First-principles data

[AM05] Al2Cu4NbTi [P4/mmm, No. 123]: cell volume per atom = 13.5 Å³/atom
[DFT (r2SCAN)] rutile TiO2 [P42/mnm] (remark: without LO-TO splitting): highest optical phonon frequency at Γ = 811 cm-1 [observed: highest zone-centre phonon = 826 cm⁻¹ (rutile, single crystal, B2g mode)]
[PET-MAD-S 1.6 (machine-learned potential)] Rb4GaVF12 [P-3m1] (remark: without LO-TO splitting): highest optical phonon frequency at Γ = 696 cm-1
[DFT-PBE] W2VNb [P2/m, No. 10], +1.2% axial strain in the [010] direction: D(E) averaged from about 0.2 eV below to about 0.2 eV above EF = 0.817 states/eV per atom, avg. Fermi velocity vF = 4.696 10⁵ m/s, E(ε) − E(0) = 1.312 meV per atom, uniaxial stress (tension positive) = 2.073 GPa
[r2SCAN+D3(BJ)] VNb2TaO10 [Pm, No. 6]: lattice constant a = 6.566 Å, b-axis lattice constant = 3.749 Å, unit-cell parameter c = 6.752 Å, ρ_calc = 5.772 g/cm^3, avg. NN distance rNN = 1.817 Å, β angle of the conventional unit cell = 90.30 deg
[DFT-PBEsol] In2GaAs3 [I-4m2]: formation energy per atom = -0.22 eV atom⁻¹
[DFT (LDA)] Ga3InSe4 [P3m1, No. 156]: hole effective mass (harmonic mean over directions) = 0.124 m_0, Voigt–Reuss–Hill shear modulus = 21.46 GPa, polycrystalline Young's modulus (Hill) = 54.01 GPa, C11 = 91.90 GPa, C12 = 29.58 GPa
[MACE-MPA-0 (machine-learned potential)] SnNbPb2O6 [P4/mmm, No. 123]: minimum optical phonon frequency ω_min at the Γ point (imaginary modes negative) = -83.13 cm-1
[DFT-PBE] AlFeLa2O6 [P4/mmm, No. 123], pressurized to 6 GPa (remark: doubtful): maximum local spin moment = 2.223 μ_B
[DFT (r2SCAN)] AlMn2LuAs [I4mm, No. 107]: D(E) averaged from about 0.2 eV below to about 0.2 eV above EF = 0.541 states/eV per atom, DOS spin polarization near EF = -26.85 %, maximum local spin moment = 2.590 μ_B
[DFT-PBE] CaCl2 [Fm-3m]: cell volume per atom = 25.6 Å³/atom [observed: CaCl2 (Pnnm): volume = 28.09 Å³/atom (diffraction)]
[PBE+D3] Al2PAs [R3m, No. 160]: hole effective mass (harmonic mean over directions) = 0.310 m_0
[WC] Sr3SiS [P3m1, No. 156], pressurized to 1 GPa: computed Eg^dir = 0.587 eV
[DFT (r2SCAN)] VHfN2 [Pmmn, No. 59]: formation energy per atom = -1.47 eV atom⁻¹
[CHGNet 0.3.0+D3(BJ) (machine-learned potential)] VTiHf2O8 [Cm, No. 8], -0.75% axial strain in the [001] direction: E(ε) − E(0) = 0.327 meV per atom, uniaxial stress (tension positive) = -1.026 GPa
[DFT-PBEsol] Y2ScInN4 [P2/m]: minimum optical phonon frequency ω_min at the Γ point (imaginary modes negative) = 102.8 cm-1
[vdW-DF2] TaBiSr2O6 [Pmm2, No. 25], pressurized to 2 GPa (remark: doubtful): hole effective mass (harmonic mean over directions) = 1.099 m_0
[DFT-PBE] FeCrBSb [Pmn2_1, No. 31]: ρ_calc = 7.250 g/cm^3, avg. NN distance rNN = 2.193 Å, lattice constant a = 3.106 Å, b-axis lattice constant = 6.508 Å, unit-cell parameter c = 5.449 Å, ⟨d⟩ from the Sb site to its 9 NNs = 2.789 Å
[DFT (r2SCAN)] GeSc2TiO6 [R3, No. 146], biaxial ε∥ = +2%, (0001) plane: electron effective mass = 2.54 m_0
[PBE+D3(BJ)] Ba2CaSnH8 [P4mm]: cell volume per atom = 14.5 Å³/atom
[DFT-PBE] Sn3Zr3N8 [P-6, No. 174]: C13 = 76.86 GPa, C33 = 228.6 GPa, C44 = 29.01 GPa
[optB88-vdW] B1 zirconium mononitride, +1.5% axial strain in the [001] direction: D(E) averaged from about 0.2 eV below to about 0.2 eV above EF = 0.344 states/eV per atom, avg. Fermi velocity vF = 9.912 10⁵ m/s, E(ε) − E(0) = 4.133 meV per atom, uniaxial stress (tension positive) = 6.880 GPa
[PET-OMat-S (machine-learned potential)] AlCuCoIr [F-43m, No. 216]: bulk modulus = 188 GPa
[PET-MAD-S 1.6+D3(BJ) (machine-learned potential)] Al4TeSe2S [P3m1, No. 156], constrained to the Ga4TeSe2S lattice (remark: without LO-TO splitting): highest optical phonon frequency at Γ = 457 cm-1